Calculations on orthorhombic PrFeSi2 [Cmcm, no. 63] with r2SCAN yield a bulk modulus of 102 GPa.
Calculations on Sc2FeC2 [C2/m] with r2SCAN yield a bulk modulus of 122 GPa.
With r2SCAN, we obtain for orthorhombic Mg14CdZnO16 [Pmmm, no. 47] a bulk modulus of 166 GPa.
Calculations on tetragonal MoNi9Zn2 [P4/mmm, no. 123] with r2SCAN yield a bulk modulus of 211 GPa.
Calculations on monoclinic Pd5B [Cm, no. 8] with r2SCAN yield a bulk modulus of 177 GPa.
With r2SCAN, we obtain for LuNi2B2C [I4/mmm] a bulk modulus of 204 GPa.
Calculations on monoclinic Ca2RuF8 [C2/m, no. 12] with r2SCAN yield a bulk modulus of 73 GPa.
With r2SCAN, we obtain for TaRhCu4 [F-43m] a bulk modulus of 216 GPa.
With r2SCAN, we obtain for cubic HfNiCuZn [F-43m, no. 216] a bulk modulus of 156 GPa.
Calculations on SrSbO2F [P21/m] with r2SCAN yield a bulk modulus of 37 GPa.
With r2SCAN, we obtain for cubic Nd2Pt2O7 [Fd-3m, no. 227] a bulk modulus of 202 GPa.
Calculations on LaAg10Zn2 [Fmmm] with r2SCAN yield a bulk modulus of 93 GPa.
With r2SCAN, we obtain for rhombohedral Mg4PdAu2 [R-3m, no. 166] a bulk modulus of 79 GPa.
Calculations on orthorhombic VWB3 [Cmcm, no. 63] with r2SCAN yield a bulk modulus of 323 GPa.
Calculations on ScTaCoRu [P4mm] with r2SCAN yield a bulk modulus of 166 GPa.
Calculations on Sn(PF6)F [P1] with r2SCAN+rVV10 yield a bulk modulus of 26 GPa.
Calculations on orthorhombic Rh2Sn [Pnma, no. 62] with r2SCAN yield a bulk modulus of 198 GPa.
With r2SCAN, we obtain for rhombohedral La(HCO2)3 [R3m, no. 160] a bulk modulus of 76 GPa.
Calculations on ScHfCu2 [P4/mmm] with r2SCAN yield a bulk modulus of 110 GPa.
Calculations on tetragonal LaCu4Si3 [P4/mmm, no. 123] with r2SCAN yield a bulk modulus of 117 GPa.
Calculations on orthorhombic La6Zn5Ga [Cmmm, no. 65] with r2SCAN yield a bulk modulus of 50 GPa.
As measured, As (R-3m) has a bulk modulus of 41.2 GPa (single crystal, single-crystal X-ray diffraction in helium at room temperature). Calculations on As [Pm-3m] with r2SCAN yield a bulk modulus of 86 GPa.
Calculations on monoclinic C13H14O3S2 [P2_1, no. 4] with r2SCAN+rVV10 yield a bulk modulus of 10 GPa.
Calculations on orthorhombic Ag2NiFeF7 [Imma, no. 74] with r2SCAN+U yield a bulk modulus of 85 GPa.